Simulation summary

* cubic perovskite CsCdCl₃: GW (G0W0@PBE) theoretical lowest direct bandgap 4.543 eV [measured: CsCdCl3 (P63/mmc): optical gap = 4.75 eV (optical absorption)]
* zinc-blende BeS in F4̄3m, -0.75% uniaxial strain along [001]: rSCAN theoretical bandgap 3.49 eV [measured: unstrained BeS (F-43m): band gap = 5.5 eV]
* CoCuAl2 in R3m: PBEsol cell volume per atom 13.0 A^3/atom
* HfSn₃S₅Se₃ in Pm: PBE+D3(BJ) average distance from the Hf site to its 6 nearest neighbors 2.583 Å
* La₃NbO₇ in Cmcm, +1% biaxial strain in the (001) plane: PBE cell volume per atom 15.4 A^3/atom [measured: unstrained La3NbO7 (Cmcm): volume = 15.01 Å³/atom (diffraction)]
* Ga₃PAsSb in P3m1, +0.75% biaxial strain in the (0001) plane: PBEsol lattice parameter a 4.088 Å, c-axis length 9.931 Å, crystal density 5.047 g/cc, mean nearest-neighbour distance 2.439 Å, minimum first-shell distance around Ga 2.363 Å, first-shell Ga bond distance (max.) 2.644 Å
* MgCd₂ in C2/m: MACE-MPA-0 (machine-learned potential) cell volume per atom 21.9 A^3/atom
* Au3InSb in P2/m, +3% uniaxial strain along [001], other dimensions held: PBEsol near-Fermi-level density of states (DOS, window half-width ≈ 0.2 eV) 0.371 states/eV per atom, uniaxial stress σ (positive in tension) 3.168 GPa
* Ru₃Sb in Pmmn: MACE-MPA-0 (machine-learned potential) (remark: without LO-TO splitting) ω_max(Γ) 173 cm^-1
* stannite Cu₂HgSiTe₄, -0.75% uniaxial strain along [110]: MACE-MPA-0 (machine-learned potential) cell volume per atom 29.0 A^3/atom
* B₂NP in Amm2, at 2 GPa: optB88-vdW conduction-band effective mass 0.43 m0
* L12 Pt₃Ga, +3% uniaxial strain along [001]: PBEsol+SOC near-Fermi-level density of states (DOS, window half-width ≈ 0.2 eV) 0.649 states/eV per atom, average v_F 3.196 10⁵ m/s
* PbB2GeO6 in R-3, -1.5% biaxial strain in the (0001) plane: PBE strain-induced change in total energy 4.356 meV atom⁻¹, average in-plane stress (σ_xx + σ_yy)/2 (tensile > 0) -3.886 GPa
* MgCuSe₂ in P3m1, +4.5% shear strain between [11-20] and [0001]: r²SCAN (remark: doubtful: it includes the strain energy of another functional's geometry) strain-induced change in total energy 1.343 meV atom⁻¹
* Mg₅Hg in P2/m: LAK (remark: doubtful: it includes the strain energy of another functional's geometry) formation energy from the elements 0.04 eV per atom
* AgIn in Pm, -0.8% biaxial strain in the (001) plane: SevenNet-l3i5 (machine-learned potential) cell volume per atom 21.5 A^3/atom